DFT results

Na2In2GeS6 (No. 9), uniaxially strained by +1.6% along [001] by HSE06@PBE -> theoretical direct band gap 3.356 eV [experiment: unstrained Na2In2GeS6 (Cc): band gap 3.17 eV (powder, 298 K, UV-vis diffuse reflectance)]
GeSi11 (No. 8) by PBEsol -> theoretical direct band gap 0.576 eV
ordered Mg0.25Zn0.75Te (No. 38), biaxial ε∥ = -0.75%, (001) plane by HSE06 -> theoretical direct band gap 2.161 eV [experiment: unstrained Mg0.25Zn0.75Te (alloy, F-43m): band gap 2.4 eV (UV-vis-NIR transmittance)]
MgCd2Te3 (No. 186) by LDA -> theoretical direct band gap 0.778 eV